Computed values

In experiments on InNd4SbS9 (P43212), the volume is 23.53 Å³/atom (293 K, diffraction). When InNd4SbS9 in P4_32_12 is calculated with rVV10, the volume is 24.7 Å³/atom. As measured, ZrSe2 (P-3m1) has a = 3.76, c = 6.15 Å (C6, Zr-rich Zr1+xSe2, x 0.05 to 0.08). We ran rev-vdW-DF2 on 1T-ZrSe2 and found that its lattice constant a is 3.765 Å and its lattice constant c is 6.145 Å. Experimentally, CuV2S4 (Fd-3m) has a band gap of 0 eV (spinel, a metal, no gap). We ran DFT-PBE on CuV2S4 in Fd-3m and found that its computed band gap is 0.00 eV. We ran rev-vdW-DF2 on B2 RuAl in Pm-3m and found that its elastic constant C33 is 327 GPa, its elastic constant C44 is 126 GPa and its elastic constant C66 is 126 GPa. As measured, BeBr2 (Ibam) has a = 5.569, b = 10.405, c = 5.543 Å (diffraction, on the paper's own axes). When SiS2-type BeBr2 is calculated with DFT (r2SCAN), the lattice constant a is 5.764 Å and the lattice constant b is 10.749 Å. Experiment gives MnF2 (P42/mnm) a = 4.88, c = 3.32 Å (rutile type). We ran rev-vdW-DF2 on rutile MnF2 in P4_2/mnm and found that its lattice constant a is 4.888 Å and its lattice constant c is 3.307 Å. We ran PBE+D3 on Ca4GdO10B3 in Cm and found that its bulk modulus is 103 GPa. Measurements on NbNaO3 (Pbcm) find an optical gap of 3.5 eV (at an unstated temperature, by electron energy-loss spectroscopy, on a polycrystal). When P-phase NbNaO3 is calculated with LAK, the computed band gap is 3.27 eV. In experiments on LiZnP (F-43m), a = 5.76 Å. We ran PBE+D3 on LiZnP in F-43m and found that its lattice constant a is 5.640 Å. We ran revPBE on spinel Co3O4 (remark: in its own antiferromagnetic order) and found that its net moment is 0.00 μB/atom. When K4GeP4S12 in C2/c is calculated with DFT-PBE, the energy of formation is -0.68 eV/atom. Experiment gives Sn2Mn (I4/mcm) a = 6.66, c = 5.44 Å (CuAl2 type, X-ray diffraction). When Sn2Mn in I4/mcm is calculated with DFT (r2SCAN), the lattice constant a is 6.757 Å and the lattice constant c is 5.687 Å. When SnCu3 (ε) is measured, the formation enthalpy is -30 kJ/mol. When ε-SnCu3 in Cmcm is calculated with MACE-MPA-0 (a learned potential that was trained on PBE), at its own relaxed structure and not DFT's, the energy of formation is 0.01 eV/atom. We ran HSE06+D3 on CuCs2Cl4 in Pnma and found that its computed least direct gap is 2.55 eV. In the lab, Cu2CeSi2 (I4/mmm) shows an ordered moment of 0.1 μB (for Ce, spin-density wave, stoichiometric, approximate, neutron scattering). When Cu2CeSi2 in I4/mmm is calculated with revTPSS, the spin moment of Ce is 0.00 μB. In the lab, Ga5Y3O12 (Ia-3d) shows an electronic permittivity of 3.72 (garnet). When Ga5Y3O12 in Ia-3d is calculated with DFT (LDA), the electronic permittivity is 4.15. When cubic TiEuO3 is calculated with HSEsol, the computed least direct gap is 0.54 eV. We ran r²SCANh on Hg3Tl2Te4 in C2/c and found that its energy of formation is -0.29 eV/atom. Experiment gives ZnSeO3 (Pbca) a volume of 13.40 Å³/atom (diffraction). When ZnSeO3 in Pbca is calculated with r²SCAN+rVV10, the volume is 13.1 Å³/atom. Experiment gives EuTe (Fm-3m) a volume of 35.68 Å³/atom (diffraction). When rock-salt EuTe in Fm-3m is calculated with DFT-PBE, the volume is 34.7 Å³/atom. In experiments on SrH2 (Pnma), a = 6.361, b = 3.857, c = 7.303 Å (293 K, diffraction, on the paper's own axes). We ran vdW-DF2 on cotunnite-type SrH2 in Pnma and found that its lattice constant a is 6.465 Å, its lattice constant b is 3.880 Å and its lattice constant c is 7.416 Å. As measured, BaSe (Fm-3m) has a bulk modulus of 43 GPa (high-pressure x-ray diffraction). When rock-salt BaSe is calculated with optB88-vdW, the bulk modulus is 39 GPa. When yttrium aluminum garnet (Al5Y3O12) is calculated with r²SCAN+rVV10, the cohesive energy is 6.93 eV per atom. As measured, GaSb (F-43m) has a bulk modulus of 56.2 GPa (300 K, from elastic constants). We ran PBE+D3 on zinc-blende GaSb in F-43m and found that its bulk modulus is 50 GPa.